DFT results

With HSE06, we obtain for TaSi2C3 (space group P3m1) an atomic volume of 11.6 A^3/atom. With r2SCAN+rVV10, we obtain for Ca2Cu3 (space group Immm) an atomic volume of 19.5 A^3/atom. With MACE-MPA-0 (machine-learned potential), we obtain for CsKMnF2Cl4 (space group I-4m2) an atomic volume of 27.8 A^3/atom. With PET-OMat-S (machine-learned potential), we obtain for W2MoSnC4 (space group P3m1) an atomic volume of 13.6 A^3/atom. Calculations on ordered In0.25Al0.75P (space group P-4m2) with PET-OMat-S+D3(BJ) (machine-learned potential) yield an atomic volume of 21.4 A^3/atom. With r²SCAN, we obtain for HfZr2GeO8 (space group Cmm2) an atomic volume of 11.9 A^3/atom. When unstrained Al4C3 (R-3m) is measured, the volume is 11.42 Å³/atom (diffraction). With r²SCAN, we obtain for rhombohedral Al4C3 ((10-10)-plane biaxial strain: -1%) an atomic volume of 11.3 A^3/atom. With r2SCAN+SOC, we obtain for Ta2Al3 (space group C2/m) an atomic volume of 16.4 A^3/atom.